Computed values

Pb7SSe5Te (R3m) by GGA-PBEsol (remark: doubtful: the gap is so narrow that the bands may be inverted) => CBM effective mass 0.11 m_0
Al6BiGa2P6Sb (Cm) by r²SCAN => shortest P nearest-neighbour distance 2.362 angstrom, d_max from P to its first coordination shell 2.422 angstrom
potassium ruthenium aluminum hydride (KRuAlH6) (P312) by WC => calculated minimum direct energy gap 2.034 eV
C7H7ClO4 (P-1), +4.5% equibiaxial strain in (010) by TASK => calculated electronic band gap 3.52 eV
intermetallic FePt6Ag (P4/mmm) by GGA-PBEsol => net magnetization 0.52 μ_B/atom
intermetallic EuMg5 (Cmmm) by HSE06 (remark: not the ground state) => formation energy -0.01 eV per atom
ordered Cs0.75K0.25O2 (C2) by OFR2 => near-Fermi-level density of states (DOS, window half-width ≈ 0.4 eV) 1.266 states/eV per atom
A15 Nb3Si (Pm-3n) by rSCAN => near-Fermi-level density of states (DOS, window half-width ≈ 0.2 eV) 1.308 states/eV per atom
HZnOF (Pmn21) by HSE06 => density ρ 4.577 g/cm3, mean nearest-neighbor separation 1.430 angstrom, cell length a 3.113 angstrom, b 5.137 angstrom, c 4.601 angstrom, average nearest-neighbor distance at the 6-coordinate Zn site 2.111 angstrom
intermetallic MoPt3Cu2 (P4/mmm), (001) plane strained biaxially by +1%, remaining dimensions unchanged by vdW-DF-C09 => calculated electronic band gap 0.00 eV
Br2Cl4CsIrRb (I-4m2), +2.4% equibiaxial strain in (001) by GGA-PBEsol (remark: doubtful: the average over energy may be far from the value at the Fermi level itself, and can even change the other way) => near-Fermi-level density of states (DOS, window half-width ≈ 0.2 eV) 0.800 states/eV per atom
BrHISc (P3m1) by HSE06+D3(BJ) => calculated minimum direct energy gap 3.172 eV
iron iridium silicide (Fe3Ir4Si) (I4/mmm) by HSE06 => formation energy -0.50 eV per atom
Rb2SbSeCl5 (I4mm) by LDA (remark: doubtful: it includes the strain energy of another functional's geometry) => formation energy -1.37 eV per atom
CeOPPt (P4/nmm) by mBEEF => optical reflectivity at a wavelength of 589 nm 41.87 %, n at 589 nm 1.195, k (589 nm) 1.845, n at 193 nm 2.033, k (193 nm) 1.522
C7H8Cl2O4 (C2) by r2SCAN+D3(BJ)-ATM => calculated electronic band gap 4.05 eV
hafnium copper telluride (Hf6CuTe2) (P-62m) by PET-MAD-S 1.6 (machine-learned potential) => mean atomic volume 20.6 Å³/atom
Hg2ZnSeTe2 (P3m1) by GGA-PBEsol => lowest zone-center optical phonon frequency (negative if imaginary) 19.65 cm⁻¹, optical reflectivity at a wavelength of 589 nm 37.46 %, n at 589 nm 3.411, k (589 nm) 1.536, n at 193 nm 1.482, k (193 nm) 2.147
orthorhombic Ag3Sn, [010]–[001] shear strain: +3% by r²SCAN => near-Fermi-level density of states (DOS, window half-width ≈ 0.2 eV) 0.269 states/eV per atom, E_strain 1.427 meV/atom, shear stress 0.790 GPa
Y4AlBi5 (I4/m) by HSE06 => calculated electronic band gap 0.00 eV
ScFe5 (P6/mmm) by r²SCAN => net magnetization 1.96 μ_B/atom
intermetallic Co5Cu3 (R-3m) by LDA => net magnetization 0.95 μ_B/atom
intermetallic LiCuAg3Zn4 (Imm2) by r²SCAN => near-Fermi-level density of states (DOS, window half-width ≈ 0.2 eV) 0.256 states/eV per atom
intermetallic MoPt2 (Immm), -2% equibiaxial strain in (010) by r²SCAN => cell length a 2.702 angstrom, b 4.036 angstrom, c 8.141 angstrom, density ρ 18.19 g/cm3, mean nearest-neighbor separation 2.684 angstrom, shortest Mo nearest-neighbour distance 2.702 angstrom; vs experiment: MoPt2 (Immm): a = 2.765, b = 3.938, c = 8.296 Å (diffraction, on the paper's own axes)